Calculated properties

According to TASK, chalcopyrite LiInTe$_{2}$ (I$\bar{4}$2d, No. 122) (r2SCAN+rVV10 optimized structure) has a calculated minimum direct band gap of 2.64 eV. As measured, it has a band gap of 1.46 eV (chalcopyrite).
According to HLE17, NaCl-type SrTe (r2SCAN+rVV10 optimized structure) has a calculated minimum direct band gap of 3.25 eV. Experimentally, it has a smallest direct gap of 3.6 eV (optical spectroscopy).
According to LAK, γ-Si$_{3}$N$_{4}$ (using the r²SCAN-relaxed structure) has a calculated minimum direct band gap of 4.46 eV. In experiments on Si3N4 (Fd-3m), the band gap is 4.85 eV (powder, soft X-ray emission and absorption).
At the DFT-LDA level, hexagonal LaBr$_{3}$ shows a calculated minimum direct band gap of 3.10 eV. When it is measured, the band gap is 5.9 eV.